Simulation summary

orthorhombic LaAuAl (Imm2) was studied in PBEsol, where its atomic volume equals 22.7 Å³/atom.

Within r2SCAN+U, triclinic K3Mn2Pd2F12 (P1) is found to have an atomic volume of 15.2 Å³/atom.

Li2CoBr2Cl2 (Cmmm) was studied in HSE06, where its atomic volume equals 21.0 Å³/atom.

Within r²SCAN, LiMnNiGe (F-43m) is found to have an atomic volume of 12.6 Å³/atom.

Within r²SCAN, tetragonal Cs2TlGaTe4 (I-42m) is found to have an atomic volume of 39.9 Å³/atom.

CaMgCu2As2 (P4/nmm) was studied in HSE06, where its atomic volume equals 18.2 Å³/atom.

rhombohedral BaLaFe7 (R-3m) was studied in PBE, where its atomic volume equals 16.7 Å³/atom.

Li4CoCu7Si4 (P-43m) was studied in r²SCAN, where its atomic volume equals 11.4 Å³/atom.

Be2BrF3 (P21) was studied in r²SCAN, where its atomic volume equals 15.6 Å³/atom.

Within r²SCAN, orthorhombic Cs2AgP (Cmcm) is found to have an atomic volume of 35.1 Å³/atom.

Within r²SCAN, CoRh2Se4 (C2/m) is found to have an atomic volume of 18.6 Å³/atom.

Within r2SCAN+U, perovskite CaMoO3 is found to have an atomic volume of 12.0 Å³/atom. In the lab, it shows a volume of 11.84 Å³/atom (diffraction).